Simulation summary

According to r2SCAN meta-GGA, CuP₂Ti₃ (space group Pmc2₁, orthorhombic) has a cell volume per atom of 14.0 Å³ per atom.
According to r2SCAN meta-GGA, CoO₆RuSr₂ (space group P1̄, triclinic) has a cell volume per atom of 11.9 Å³ per atom.
According to r2SCAN meta-GGA, BaRh3Pb6 (space group Cmcm) has a cell volume per atom of 25.8 Å³ per atom.
At the r2SCAN meta-GGA level, Mn₂SnV₅ (space group I4/mmm, tetragonal) shows a cell volume per atom of 15.0 Å³ per atom.
In experiments on AuBiLi2 (F-43m), the volume is 18.38 Å³/atom (diffraction). According to r²SCAN+rVV10, AuBiLi₂ (space group Cmcm, orthorhombic) has a cell volume per atom of 20.7 Å³ per atom.
At the r²SCAN+rVV10 level, Cr2H3(NH2)3 (space group Cmm2) shows a cell volume per atom of 9.2 Å³ per atom.
According to r2SCAN meta-GGA, Ni₃S₂Sb₂ (space group I2₁3, cubic) has a cell volume per atom of 17.2 Å³ per atom.
At the r²SCAN+rVV10 level, Tl3BaCl5 (space group P4/nmm) shows a cell volume per atom of 29.5 Å³ per atom.
At the r2SCAN meta-GGA level, ArF₆PdTl₂ (space group I4/mmm, tetragonal) shows a cell volume per atom of 20.2 Å³ per atom.
In the lab, GeMn2S4 (Pnma) shows a volume of 20.55 Å³/atom (diffraction). According to r2SCAN meta-GGA, GeMn₂S₄ (space group Pnma, orthorhombic) has a cell volume per atom of 20.2 Å³ per atom.
According to HSEsol, Pd₃Rb₂Se₄ (space group Fmmm, orthorhombic) has a cell volume per atom of 26.6 Å³ per atom.
According to r2SCAN meta-GGA, F₆TaTl (space group R3̄, rhombohedral) has a cell volume per atom of 16.3 Å³ per atom.
At the GGA-PBE level, C₃Ti₂V (space group I4/mmm, tetragonal) shows a cell volume per atom of 9.7 Å³ per atom.
Measurements on Cs2AgNbS4 (Fddd) find a volume of 32.21 Å³/atom (diffraction). At the r²SCAN+rVV10 level, Cs2AgNbS4 (space group Fddd) shows a cell volume per atom of 31.3 Å³ per atom.
At the r²SCAN+rVV10 level, BrCsHgI₂ (space group P4/mbm, tetragonal) (ISPIN = 1) shows a cell volume per atom of 40.7 Å³ per atom.
According to r²SCAN+U, CoI₂ (space group C2, monoclinic) has a cell volume per atom of 68.0 Å³ per atom.